DFT results

CrNi5 in P4/mmm
functional: r2SCAN-L
calculated band gap: 0.0 eV

W5Ag3 in #71
functional: PBEsol
calculated band gap: 0.0 eV

Sr5AgZn4 (110) surface in #123, 10.7 Å film
functional: PBEsol
calculated band gap: 0.0 eV

Ca2AuBi in Fm-3m, (110) surface, 10.6 Å film
functional: HSE12
calculated band gap: 0.5 eV

BaAu2P4 (100) surface in #70, 6.5 Å film
functional: rev-vdW-DF2
calculated band gap: 0.0 eV

KTl, (11-20) film, about 11 Å thick, with Ga for the outermost Tl
functional: r²SCAN
calculated band gap: 0.0 eV

Ti2HfMoC4 (010) surface in #12, 6.2 Å film
functional: HSE06
calculated band gap: 0.0 eV

Mo2S3Se in #1
functional: optB88-vdW
calculated band gap: 0.9 eV
measured: Mo2S3Se (alloy, P63/mmc): optical gap 1.79 eV (1 layer, photoluminescence)

Cr2Co in #139
functional: HSE12
calculated band gap: 0.0 eV

MgZnPb6S8 in #2
functional: PBEsol
calculated band gap: 0.6 eV

MgNi2In (10-10) surface in #194, 3.7 Å film
functional: LDA
calculated band gap: 0.0 eV

Pb2Si3Ge5 in #44
functional: HSE06
calculated band gap: 0.0 eV